{"formula": "BaPtGe3", "sg": "I4mm", "xc": "DFT (r2SCAN)", "atomic volume [Å³/atom]": 22, "experiment": "volume 21.31 Å³/atom (293 K, diffraction)"}
{"formula": "orthorhombic Al3Ga4N3As4", "sg": "Imm2, orthorhombic", "case": "(010) biaxial strain, ε = +3%", "xc": "DFT-PBEsol", "atomic volume [Å³/atom]": 18}
{"formula": "Pd3In", "sg": "Pm-3m", "case": "+3.6% biaxial strain in the (110) plane", "xc": "PET-OMAD-S (machine-learned potential)", "atomic volume [Å³/atom]": 16}
{"formula": "monoclinic FePSe", "sg": "P2_1/c, monoclinic", "case": "-0.75% uniaxial strain parallel to [001]", "xc": "DFT (r2SCAN)", "atomic volume [Å³/atom]": 14}
{"formula": "orthorhombic TaHf2Si2Ge", "sg": "Cmmm, orthorhombic", "xc": "PET-MAD-S 1.6 (machine-learned potential)", "atomic volume [Å³/atom]": 17}
{"formula": "monoclinic Ta2Se3", "sg": "P2_1/m, monoclinic", "case": "(100) biaxial strain, ε = -1.5%", "xc": "HISS", "atomic volume [Å³/atom]": 20}
{"formula": "rhombohedral AlGa2Ni4Lu", "sg": "R-3m, rhombohedral", "case": "(10-10) biaxial strain, ε = +0.5%", "xc": "DFT (r2SCAN)", "atomic volume [Å³/atom]": 14}
{"formula": "triclinic C6H4ClN3", "sg": "P-1, triclinic", "case": "external pressure of 1 GPa", "xc": "r2SCAN+rVV10", "atomic volume [Å³/atom]": 10, "experiment": "C6H4ClN3 (P-1) at ambient pressure: volume 10.63 Å³/atom (100 K, diffraction)"}
{"formula": "triclinic Nb3TaP8", "sg": "P1, triclinic", "case": "(001) biaxial strain, ε = +1.2%", "xc": "DFT-PBEsol", "atomic volume [Å³/atom]": 16}
{"formula": "rhombohedral Al3In4As4Sb3", "sg": "R3m, rhombohedral", "xc": "DFT (r2SCAN)", "atomic volume [Å³/atom]": 29}
{"formula": "tetragonal Pb2SeS", "sg": "P-4m2, tetragonal", "xc": "DFT (LDA)", "atomic volume [Å³/atom]": 36}
{"formula": "trigonal Fe2RuSr3O9", "sg": "P-3m1, trigonal", "case": "(11-20) biaxial strain, ε = -1%", "xc": "DFT (r2SCAN)", "atomic volume [Å³/atom]": 12}
{"formula": "monoclinic NbCaBa2S6", "sg": "C2/m, monoclinic", "case": "external pressure of 2 GPa", "xc": "DFT (r2SCAN)", "atomic volume [Å³/atom]": 25}
{"formula": "CuAl2-type Cr2B", "case": "external pressure of 4.5 GPa", "xc": "PET-OMat-S (machine-learned potential)", "atomic volume [Å³/atom]": 9, "experiment": "Cr2B (I4/mcm) at ambient pressure: volume 9.67 Å³/atom (diffraction)"}
{"formula": "triclinic C28H26Sn2", "sg": "P-1, triclinic", "xc": "SevenNet-0+D3(BJ) (machine-learned potential)", "atomic volume [Å³/atom]": 11}
{"formula": "epsilon-FeSi", "sg": "P2_13, cubic", "case": "+1.5% uniaxial strain parallel to [110]", "xc": "DFT (r2SCAN)", "atomic volume [Å³/atom]": 11}